PdRh₂Sn [I4/mmm, no. 139] | DFT-PBEsol (remark: without LO-TO splitting) | highest zone-center phonon: 225 cm⁻¹
MgNi₃S₄ [P-43m, no. 215], in the MnNi₃S₄ lattice | DFT-PBEsol (remark: without LO-TO splitting) | highest zone-center phonon: 460 cm⁻¹
BeSe (beryllium selenide) [P4/nmm, no. 129] | rev-vdW-DF2 (remark: without LO-TO splitting) | highest zone-center phonon: 603 cm⁻¹; vs lab value: BeSe (F-43m): highest zone-centre phonon = 501 cm⁻¹ (film, Raman scattering)
Ag2HgSnS4 [I-42m], +1% uniaxial strain along [001] | DFT-PBEsol (remark: without LO-TO splitting) | highest zone-center phonon: 327 cm⁻¹
Mg2Si [Fm-3m], +2.4% uniaxial strain along [001] | DFT-PBEsol (remark: without LO-TO splitting) | highest zone-center phonon: 274 cm⁻¹; vs lab value: unstrained Mg2Si (Fm-3m): highest zone-centre phonon = 266.9 cm⁻¹ (300 K, infrared-active TO mode)
Al₅AsInSb₅ [P3m1, no. 156], (11-20) biaxial strain, ε = +3% | PET-MAD-S 1.6 (machine-learned potential) (remark: without LO-TO splitting) | highest zone-center phonon: 335 cm⁻¹
AgSn₃ [R-3m, no. 166] | DFT-PBEsol (remark: without LO-TO splitting) | highest zone-center phonon: 140 cm⁻¹
LuRuZn₂ [I4/mmm, no. 139] | PET-OMAD-S (machine-learned potential) (remark: without LO-TO splitting) | highest zone-center phonon: 207 cm⁻¹
D03-ordered triiron aluminide, +3.6% equibiaxial strain in (111), other strain components zero | PET-OMat-S (machine-learned potential) (remark: without LO-TO splitting) | highest zone-center phonon: 341 cm⁻¹
stannite Cu2HgSiTe4 [I-42m] | DFT (LDA) (remark: without LO-TO splitting) | highest zone-center phonon: 353 cm⁻¹
Al₂Fe₇ [P-3m1, no. 164] | DFT-r2SCAN (remark: without LO-TO splitting) | highest zone-center phonon: 354 cm⁻¹
Y2NiZnSi2 [Pmm2], at 7.5 GPa | DFT-r2SCAN (remark: without LO-TO splitting) | highest zone-center phonon: 404 cm⁻¹
GeHfO₈Zr₂ [Cmm2, no. 35] | DFT-r2SCAN (remark: without LO-TO splitting) | highest zone-center phonon: 799 cm⁻¹
TiRhPtAu [Pmmm], on the lattice of ZrRhPtAu | DFT-r2SCAN (remark: without LO-TO splitting) | highest zone-center phonon: 169 cm⁻¹
FMgO₄PSr [C2/c, no. 15] | DFT-r2SCAN (remark: without LO-TO splitting) | highest zone-center phonon: 1049 cm⁻¹
As₂Ca₂Sr [P-3m1, no. 164] | PET-OMat-S+D3(BJ) (machine-learned potential) (remark: without LO-TO splitting) | highest zone-center phonon: 219 cm⁻¹